Computed values

Hg3S2Se (space group P3m1), in the unit cell of Cd3S2Se by PET-OMat-S (machine-learned potential) -> G_Hill 15.80 GPa, VRH Young's modulus 43.14 GPa, elastic constant C11 80.25 GPa, elastic constant C12 41.71 GPa, elastic constant C13 37.50 GPa, elastic constant C33 87.59 GPa
ordered InAs0.75Sb0.25 (space group Amm2) by HSE06 hybrid DFT (remark: doubtful: the step to a band edge, which was taken from another method's bands, may not hold here) -> calculated bandgap 0.00 eV
HfIrO8Ru2 (space group C2/m) by MACE-MPA-0 (machine-learned potential) -> volume 11.4 Å^3/atom
AgTa3 (space group Pm-3m) by r2SCAN meta-GGA (remark: without LO-TO splitting) -> highest optical phonon frequency at Γ 193 cm⁻¹
Li2NbBiO6 (space group R3) by HSE06 hybrid DFT -> calculated minimum direct band gap 0.415 eV
4H-CSi (space group P6_3mc), ε_biax = +3.6% in the (0001) plane by DFT (PBE) -> E_strain 44.72 meV atom⁻¹, average in-plane stress (σxx + σyy)/2 (tensile > 0) 17.89 GPa
LiAg2Al (space group Fm-3m) by PBE+D3(BJ) -> formation energy from the elements -0.28 eV atom⁻¹
Ba2HfO6Zr (space group Fm-3m), at 6 GPa by rev-vdW-DF2 (remark: doubtful) -> mh* (harmonic average over directions) 1.136 m0
Ag2Cu3NiSn2 (space group R3m), at 3 GPa by DFT (PBE) -> DOS near EF (about ±0.2 eV) 0.334 states/eV per atom
hexagonal GeSb4Te7 (space group P-3m1) by optB88-vdW (remark: doubtful: it includes the strain energy of another functional's geometry) -> formation energy from the elements -0.11 eV atom⁻¹ [measured: formation enthalpy = -135.32 kJ/mol (layered tetradymite-like, 298 K, silver-saturated, extrapolated from 455-505 K, EMF of galvanic cells)]
CdZnTe2 (space group Pmm2), +0.5% biaxial strain in the (001) plane by DFT (PBE) -> electron effective mass 0.06 m0
AsB2N (space group P-4m2) by r2SCAN meta-GGA -> Debye temperature (elastic) 950.9 K
HfMoN2 (space group P-6m2) by DFT (PBEsol) -> DOS near EF (about ±0.2 eV) 0.443 states/eV per atom, average electron speed at the Fermi level 4.875 10⁵ m/s
SnSiO4 (space group F-43m), at 5 GPa by PBE+SOC -> electron effective mass 0.50 m0
HgS (space group P6_3mc) by Stillinger-Weber (force field) -> volume 25.1 Å^3/atom [measured: HgS (F-43m): volume = 25.05 Å³/atom (diffraction)]
Al2BiLaO6 (space group P4/mmm) by rSCAN -> calculated bandgap 3.60 eV
CN2Nb3 (space group Pmmn) by PET-OMAD-S (machine-learned potential) (remark: without LO-TO splitting) -> highest optical phonon frequency at Γ 648 cm⁻¹
BrCl2K3 (space group P-6m2) by DFT (PBE) -> calculated minimum direct band gap 4.308 eV
Cr2In (space group I4/mmm) by DFT (PBEsol) (remark: without LO-TO splitting) -> highest optical phonon frequency at Γ 346 cm⁻¹
Al2CoTi (space group Fm-3m) by DFT (PBE) -> volume 13.9 Å^3/atom
AlGa2InSb4 (space group Pm) by PET-OMat-S (machine-learned potential) (remark: without LO-TO splitting) -> highest optical phonon frequency at Γ 298 cm⁻¹
BiO3Ru (space group R3c) by SevenNet-l3i5 (machine-learned potential) (remark: without LO-TO splitting) -> highest optical phonon frequency at Γ 548 cm⁻¹
Co2NiRu2 (space group R3m) by DFT (PBEsol) -> ρ 10.63 g/cm^3, nearest-neighbor distance averaged over all atoms 2.493 Å, a-axis length 2.583 Å, c-axis length 30.70 Å, ⟨d⟩ from the Ru site to its 12 NNs 2.591 Å
Mg2LiGe (space group F-43m) by r2SCAN meta-GGA -> a-axis length 6.665 Å, ρ 2.875 g/cm^3, nearest-neighbor distance averaged over all atoms 2.886 Å